DFT results

With DFT-r2SCAN, we obtain for Mg2Cd4Zn2PTe7 (R3m) (middle pair) (remark: doubtful: the reference from which the result counts may be unsound) a pair association energy (negative favors association) of -0.214 eV.
With DFT-PBEsol, we obtain for Mn5Fe7Co2Ge2 (manganese iron cobalt germanide) (Pm, No. 6) a N(E) within ~0.4 eV of E_F of 0.983 states/eV per atom, a spin polarisation of the electronic states near the Fermi level of 21.31 %, a maximum spin magnetic moment on a single atom of 2.519 μB and a mixing energy relative to Fe6CoGe and Mn6CoGe in the R-3m structure of 26.18 meV atom⁻¹.
With DFT (LDA), we obtain for intermetallic Ta3Mo2 (I4/mmm, No. 139) a N(E) within ~0.4 eV of E_F of 0.901 states/eV per atom.
With DFT-HSE06, we obtain for Au substituting for Pt (site 3 of 4) in Mg2RuPt9 (P4/mmm) (1 in 18) a N(E) within ~0.4 eV of E_F of 0.581 states/eV per atom.
With DFT-HSE06, we obtain for Li4Si2Se5S (Cm, No. 8) a hole effective mass m_h* harmonically averaged over directions of 1.006 m₀.
With vdW-DF3-opt2, we obtain for a (001)-oriented surface of intermetallic Zr8Cu (I4/mmm, No. 139) (film 4.2 angstroms in thickness) (remark: doubtful: it includes the strain energy of another functional's geometry) a surface energy γ of 1.52 J m⁻².
With DFT-r2SCAN, we obtain for a neutral Sn vacancy in Ba5Sn2Bi (I4/mcm) (32-atom cell, from the pure elements) an E_form of 2.55 eV.
With DFT (LDA), we obtain for BaAl4O7 (P63/m) (remark: doubtful: it includes the strain energy of another functional's geometry) a formation enthalpy of -3.46 eV per atom.
Calculations on a (110)-oriented surface of potassium hexafluoronickelate(IV) (Fm-3m, No. 225) (film 8.6 angstroms in thickness) with DFT-PBEsol yield a CBM depth below vacuum of 6.46 eV.
With HSE12, we obtain for a (101)-oriented surface of intermetallic Ag3Cu2 (P4/nmm, No. 129) (film 8.4 angstroms in thickness) a N(E) within ~0.2 eV of E_F of 0.237 states/eV per atom.
Calculations on Ga substituting for Zn in Sc3Cu2Zn3 (P-62m) (1 in 9) with DFT-r2SCAN yield a cell parameter a of 6.678 Å, a c-axis lattice parameter of 3.559 Å, a ⟨d⟩ from the doped site to its 10 NNs of 2.837 Å and a relative change in volume per atom of 0.112 %.
Calculations on a (010)-oriented surface of intermetallic Mg8Au3Bi2 (Cmmm, No. 65) (film 21.9 angstroms in thickness) with DFT-r2SCAN yield a surface energy γ of 0.58 J m⁻².
With DFT-PBEsol, we obtain for a (100)-oriented surface of intermetallic LaCuIn3 (I4mm, No. 107) (film 4.5 angstroms in thickness) a surface energy γ of 0.96 J m⁻².
Calculations on a slab model of the (001) surface of Ca4LaSe5 (calcium lanthanum selenide) (≈15-Å-thick layer, film plane {100} in the underlying cubic frame) with HSEsol+SOC yield a N(E) within ~0.2 eV of E_F of 0.128 states/eV per atom.
Calculations on HfPdGe (Pnma) with DFT-HSE06 yield a calculated energy gap of 0.00 eV.
With r2SCAN+SOC, we obtain for intermetallic SrZn2In (R3m, No. 160) a formation enthalpy of -0.30 eV per atom.
Calculations on SrCaZnAs2 (strontium calcium zinc arsenide) (Cmc21, No. 36) with PET-MAD-S 1.6 (machine-learned potential) (remark: without LO-TO splitting) yield a top zone-centre optical mode of 264 cm^-1.
Calculations on Zr3TiO8 (Fmm2) with LAK yield a calculated maximum gap around the Fermi energy of 3.968 eV and a calculated electronic gap between occupied and empty levels of 3.968 eV.
With DFT-r2SCAN, we obtain for Sb at the vanadium position in C15 TaV2 (1 out of 16) a N(E) within ~0.4 eV of E_F of 0.882 states/eV per atom.
With DFT-r2SCAN, we obtain for a (001)-oriented surface of Al2VO5 (aluminum vanadium oxide) (Cmcm, No. 63) (film 4.8 angstroms in thickness) a net spin moment of 0.12 μB/atom.
With DFT-PBEsol, we obtain for a neutral interstitial N atom in intermetallic NbCo9Al2 (P4/mmm, No. 123) (48 atoms per supercell) a maximum host-atom displacement Δr_max of 0.112 Å.
With DFT-PBEsol, we obtain for the (110) surface of Ir2Ni5Ga (Fmmm) (10.4 Å film) a N(E) within ~0.2 eV of E_F of 1.548 states/eV per atom.
Calculations on W at the Ge position in alpha-cristobalite germania (1 out of 8) with DFT-HSE06 yield a calculated maximum gap around the Fermi energy of 3.655 eV, a calculated electronic gap between occupied and empty levels of 1.286 eV, a total spin magnetic moment of the cell of 2 μB and a maximum spin magnetic moment on a single atom of 1.491 μB. As measured, undoped GeO2 (rutile, P42/mnm) has a band gap of 4.68 eV (10 K, optical absorption).
Calculations on intermetallic Pt2Ni2Cu3Ru (I4mm, No. 107) with DFT-r2SCAN yield a N(E) within ~0.4 eV of E_F of 0.968 states/eV per atom, a spin polarisation of the electronic states near the Fermi level of -49.81 % and a maximum spin magnetic moment on a single atom of 1.574 μB.